{"compound": "C₅H₇N₁₁O₆", "space_group": "P-1", "system": "P = 4 GPa", "method": "rVV10", "volume [Å³ per atom]": 8.6, "observed": "C5H7N11O6 (P-1) at ambient pressure: volume 9.97 Å³/atom (150 K, diffraction)"}
{"compound": "W2MoS6", "space_group": "P-6m2", "method": "RPA@r²SCAN", "formation energy [eV per atom]": -0.99}
{"compound": "KRb₅Cu₂Br₄", "space_group": "C2/m", "system": "in the KRb₅Au₂Br₄ lattice", "method": "r2SCAN meta-GGA", "shear modulus (Hill average) [GPa]": 6.30, "Young's modulus (Hill average) [GPa]": 16.15, "Poisson's ratio (Hill average)": 0.283, "longitudinal speed of sound in a polycrystal [km/s]": 2.594, "transverse speed of sound in a polycrystal [km/s]": 1.427}
{"compound": "VRhCoIr", "space_group": "Pmmm", "system": "(001)-plane biaxial strain: -1.6%", "method": "r2SCAN meta-GGA", "theoretical band gap [eV]": 0.00}
{"compound": "CaAg₆Pb₂", "space_group": "P4/mmm", "method": "HSE06 hybrid DFT", "theoretical band gap [eV]": 0.00}
{"compound": "PbZnSbF", "space_group": "P4/nmm", "method": "PBEsol+SOC", "density of states within about 0.2 eV of the Fermi level [states/eV per atom]": 0.253}
{"compound": "tetragonal Mo₂B", "method": "rev-vdW-DF2", "density of states within about 0.2 eV of the Fermi level [states/eV per atom]": 0.702}
{"compound": "Al₂S₃", "space_group": "I4₁md", "method": "WC", "theoretical band gap [eV]": 3.10, "observed": "Al2S3 (P61): band gap 4.1 eV"}
{"compound": "MgMn₃Hg₂Te₆", "space_group": "C2", "method": "PET-OMat-S (machine-learned potential)", "volume [Å³ per atom]": 33.8}
{"compound": "MgZrTe₂", "space_group": "P6₃/mmc", "method": "r²SCANh", "theoretical band gap [eV]": 0.70}
{"compound": "Mn₅CuGe₂", "space_group": "Amm2", "system": "uniaxial strain ∥ [010]: -1%", "method": "MACE-MPA-0 (machine-learned potential)", "energy relative to the unstrained cell [meV/atom]": 0.526, "uniaxial stress, positive in tension [GPa]": -1.378}
{"compound": "HfCuSn", "space_group": "P6₃mc", "method": "DFT (PBEsol)", "volume [Å³ per atom]": 17.9}
{"compound": "Fe9Ge", "space_group": "C2/m", "system": "+2.4% uniaxial strain along [001]", "method": "MACE-MPA-0 (machine-learned potential)", "energy relative to the unstrained cell [meV/atom]": 6.533, "uniaxial stress, positive in tension [GPa]": 7.112}
{"compound": "SrMgYTaO₆", "space_group": "F-43m", "method": "SCAN+rVV10", "volume [Å³ per atom]": 12.1}
{"compound": "CaFeRhP₂", "space_group": "C2", "method": "DFT (PBEsol)", "remark": "doubtful: it relaxed to a cell whose proportions differ from the given one's by over 8%", "density of states within about 0.4 eV of the Fermi level [states/eV per atom]": 0.499, "energy relative to the I-4m2 order [meV/atom]": -30.92}
{"compound": "InGa₅Sb₃As₃", "space_group": "Pmm2", "method": "SevenNet-0 (machine-learned potential)", "remark": "without LO-TO splitting", "highest zone-center phonon [cm⁻¹]": 206}
{"compound": "MgCd₂ZnTe₄", "space_group": "R3m", "system": "R3m site ordering, fraction of unlike pairs = 20%", "method": "DFT-LDA", "theoretical band gap [eV]": 0.76}
{"compound": "LaAsO₄", "space_group": "I4₁/amd", "system": "(001)-plane biaxial strain: -3%", "method": "SCAN", "theoretical smallest direct gap [eV]": 4.864}
{"compound": "FePtPdCu", "space_group": "I-4m2", "method": "vdW-DF2", "formation energy [eV per atom]": -0.15}
{"compound": "NbO", "space_group": "P-6m2", "method": "r2SCAN meta-GGA", "formation energy [eV per atom]": -1.70, "observed": "NbO (Pm-3m): formation enthalpy -405.8 kJ/mol (298 K)"}
{"compound": "Co3AgCu2", "space_group": "P3m1", "method": "DFT (PBEsol)", "theoretical band gap [eV]": 0.00}
{"compound": "NbAg₂", "space_group": "Immm", "system": "in the NbPt₂ lattice", "method": "r2SCAN meta-GGA", "mean distance to the nearest neighbour [Å]": 2.801, "mean distance from the Ag site to its 12 nearest neighbours [Å]": 2.817}
{"compound": "Ag₇Al", "space_group": "Pmmm", "method": "LAK", "theoretical band gap [eV]": 0.00}
{"compound": "PbSn2Te3", "space_group": "P-3m1", "method": "r2SCAN meta-GGA", "theoretical band gap [eV]": 0.44}